Crystal	Space group	Case	Method	Remark	Calculated bandgap energy [eV]	observed
tetragonal Li$_{2}$BaNb$_{2}$O$_{7}$	I4/mmm	-	GW (G0W0@HSE06)	-	3.35	-
Pt2In	P63/mmc	at 5 GPa	vdW-DF3-opt2	-	0.00	-
tetragonal Sb$_{2}$B$_{3}$N$_{5}$	I$\bar{4}$m2	cell parameters taken from Al$_{2}$B$_{3}$N$_{5}$	DFT-PBEsol	-	0.00	-
rhombohedral LiLa$_{2}$FeO$_{6}$	R$\bar{3}$	-	HISS	not the ground state	3.00	-
Hg3S2Se	P63mc	+1% biaxial strain in the (0001) plane	rSCAN	-	0.00	-
tetragonal CaIn$_{2}$Bi	P4/mmm	-	DFT-HSE06	-	0.00	-
Co3Ag2Cu2	Cm	at 5 GPa	PBEsol+DMFT	-	0.00	-
tetragonal BaIrSn	P4/nmm	-	BLYP	-	0.00	-
AuAgCl6	P312	+2.25% biaxial strain in the (0001) plane	DFT-r2SCAN	-	0.21	-
CrB-type VB	Cmcm	-	DFT-HSE06	-	0.00	band gap = 0 eV (metallic, no gap)
rhombohedral LiLuS$_{2}$	R$\bar{3}$m	under biaxial strain of -3% in the (0001) plane	DFT (LDA)	-	1.30	-
tetragonal Mo$_{2}$Co	I4/mcm	-2.25% [110] uniaxial strain	DFT-r2SCAN	-	0.00	-
monoclinic C$_{20}$H$_{18}$	C2	at 1.5 gigapascals	PBE0	-	4.40	-
K2NiF4-type Ca$_{2}$GeO$_{4}$	-	under biaxial strain of +1.5% in the (001) plane	B1WC	-	4.63	-
YTiCl6	Fm-3m	-	PBEsol+DMFT	-	0.75	-
C6H14N4O6	P21/c	+4.5% biaxial strain in the (100) plane, other dimensions held	r2SCANh	-	4.49	-
SrPbCo4C4	I422	-	DFT-PBEsol	-	0.00	-
triclinic Na$_{2}$H$_{16}$SO$_{12}$	P$\bar{1}$	under biaxial strain of +2.25% in the (001) plane	r2SCAN+rVV10	-	5.71	-
tetragonal MoCo$_{2}$Ti	I4/mmm	-	DFT-PBEsol	-	0.00	-
rhombohedral Y$_{2}$ScInO$_{6}$	R$\bar{3}$	-	GW (G0W0@HSE06)	-	6.12	-
tetragonal BaCuSeF	P4/nmm	cell parameters taken from SrCuSeF	GW (G0W0@HSE06)	-	2.70	unstrained BaCuSeF (P4/nmm): band gap = 3.0 eV (optical measurement)
monoclinic V$_{2}$GaCl$_{6}$	C2/m	-	rev-vdW-DF2	doubtful: the gap is so narrow that the bands may be crossed or inverted	0.03	-
rhombohedral Sc$_{4}$CoCu$_{2}$Ga	R$\bar{3}$m	(10$\bar{1}$0) biaxial strain, ε$_{∥}$ = +2.4%, ε$_{⊥}$ = 0	DFT-PBEsol	-	0.00	-
epsilon-O	-	at 6 gigapascals	DFT (LDA)	-	0.58	-